DFT (r2SCAN) gives TiNi<sub>2</sub>Si<sub>6</sub> (space group P-3m1, No. 164) ((0001) biaxial strain, ε<sub>∥</sub> = -3%, ε<sub>⊥</sub> = 0) an average nearest-neighbor distance of 2.305 angstrom, a shortest bond length from Ti to its first coordination sphere of 2.543 angstrom and a distance from titanium to the furthest atom in its first coordination sphere of 2.719 angstrom.

PBE0 gives OsF2I2 (space group Cmmm) (remark: doubtful: the result may have an error that comes from the set-up or the analysis) a maximum local spin moment of 1.155 μ_B.

GLLB-SC gives cotunnite-type CdF<sub>2</sub> (+3% biaxial strain parallel to (010)) (remark: doubtful) a harmonic mean of the directional hole effective masses of 3.760 m₀.

DFT (r2SCAN) predicts that ordered Sn<sub>0.75</sub>Ge<sub>0.25</sub>Te (space group P2/c, No. 13) has a formation energy from the elements of -0.19 eV/atom.

mBJ predicts that ZnMg<sub>5</sub>Se<sub>4</sub>Te<sub>2</sub> (space group P3m1, No. 156) has an average electron effective mass of 0.29 m₀.

DFT (r2SCAN) gives UCd (space group P4/mmm, No. 123) an average DOS within approximately ±0.2 eV of the Fermi level of 1.361 states/eV per atom, a mean carrier speed at the Fermi energy of 3.595 10⁵ m/s, a spin polarisation near the Fermi level of 36.15 % and a maximum local spin moment of 1.972 μ_B.

hybrid DFT (HSE06) predicts that Ta<sub>4</sub>InSnC<sub>2</sub> (space group P-6m2, No. 187) has a mean atomic volume of 15.5 A^3/atom.

DFT (r2SCAN) gives W₂MnMgO₈ (space group P2) (parallel spins) (remark: doubtful: the cell isn't fully relaxed) a net spin moment of 0.42 μ_B/atom.

DFT (r2SCAN) predicts that W<sub>5</sub>Mo<sub>4</sub> (space group I4/mmm, No. 139) (+4.5% axial strain in the [110] direction) has a unit-cell edge length a of 9.636 angstrom, a unit cell dimension c of 3.141 angstrom, a crystal density of 14.87 g/cm³, an average nearest-neighbor distance of 2.704 angstrom, a shortest bond length from W to its first coordination sphere of 2.704 angstrom and a distance from tungsten to the furthest atom in its first coordination sphere of 2.817 angstrom.

PET-OMat-S (machine-learned potential) predicts that CsMg4Bi3 (space group P4/mmm) has a formation energy from the elements of -0.34 eV/atom.

DFT (r2SCAN) gives PtPdAgIn (space group Pmmm) an average DOS within approximately ±0.2 eV of the Fermi level of 0.205 states/eV per atom.

MACE-MPA-0 (machine-learned potential) predicts that Ba<sub>2</sub>TlNbO<sub>6</sub> (space group I4/m, No. 87) has a mean atomic volume of 15.7 A^3/atom.

DFT (r2SCAN) predicts that Pb<sub>2</sub>Cd<sub>3</sub>Se<sub>3</sub>Te<sub>2</sub> (space group R3m, No. 160) has a harmonic mean of the directional hole effective masses of 0.585 m₀.

SevenNet-l3i5 (machine-learned potential) predicts that Ru<sub>2</sub>CuAl<sub>3</sub> (space group P4/mmm, No. 123) has an elastic stiffness c44 of 48.01 GPa, a Poisson's ratio (Voigt–Reuss–Hill average) of 0.343, an aggregate compressional wave velocity V<sub>P</sub> of 5.544 km s⁻¹, a speed of sound (shear waves, polycrystal) of 2.711 km s⁻¹ and a θ<sub>D</sub> from the mean sound velocity of 380.6 K.

DFT (r2SCAN) predicts that Au<sub>2</sub>Co<sub>2</sub>TeO<sub>6</sub> (space group C2/m, No. 12) ((010) biaxial strain, ε<sub>∥</sub> = +4.5%, ε<sub>⊥</sub> = 0) has a maximum local spin moment of 2.683 μ_B and a half-trace of the in-plane stress tensor (compression negative) of 9.620 GPa.

vdW-DF2 predicts that CO<sub>2</sub> (space group Pbcn, No. 60) (pressurized to 0.5 GPa) has a mean atomic volume of 14.1 A^3/atom. In experiments on CO2 (Pa-3) at ambient pressure, the volume is 14.82 Å³/atom (150 K, diffraction).

hybrid DFT (HSE06) predicts that Au<sub>2</sub>Ag<sub>2</sub>In (space group C2/c, No. 15) has an average DOS within approximately ±0.2 eV of the Fermi level of 0.269 states/eV per atom.

MACE-MPA-0 (machine-learned potential) gives TaMo<sub>2</sub>Si<sub>3</sub>C<sub>6</sub> (space group P3m1, No. 156) a mean atomic volume of 11.7 A^3/atom.

HSE12s gives Hg<sub>4</sub>P<sub>2</sub>BrCl (space group I-4, No. 82) a calculated smallest valence-to-conduction band gap at the same k-point of 1.656 eV.

RPA@r2SCAN gives RuBC (space group P2<sub>1</sub>/m, No. 11) a formation energy from the elements of 0.39 eV/atom.

DFT (r2SCAN) gives Pt<sub>2</sub>NiAl<sub>3</sub> (space group P-4m2, No. 115) a reflectance at 589 nm of 65.02 %, a real refractive index (589 nm) of 2.496, a k (589 nm) of 4.039, a real refractive index (193 nm) of 1.285 and a k (193 nm) of 2.034.

MACE-MPA-0 (machine-learned potential) gives U3O8 (space group P-62m) a mean atomic volume of 15.4 A^3/atom. When U3O8 (C222) is measured, the volume is 15.08 Å³/atom (diffraction).

DFT (r2SCAN) predicts that NiIn2O4 (space group Fd-3m) (spins ferromagnetic) has a mean atomic volume of 12.7 A^3/atom.

DFT (r2SCAN) predicts that Ni2Ge (space group P63/mmc) (+0.8% uniaxial strain along [11-20]) has a unit cell dimension c of 5.026 angstrom, a crystal density of 9.120 g/cm³, an average nearest-neighbor distance of 2.368 angstrom, a shortest bond length from Ge to its first coordination sphere of 2.295 angstrom, a distance from germanium to the furthest atom in its first coordination sphere of 2.637 angstrom and a mean transverse normal strain of -0.299 %. Experimentally, unstrained Ni2Ge (NiAs type, P63/mmc) has a = 3.95, c = 5.04 Å (composition may deviate from nominal).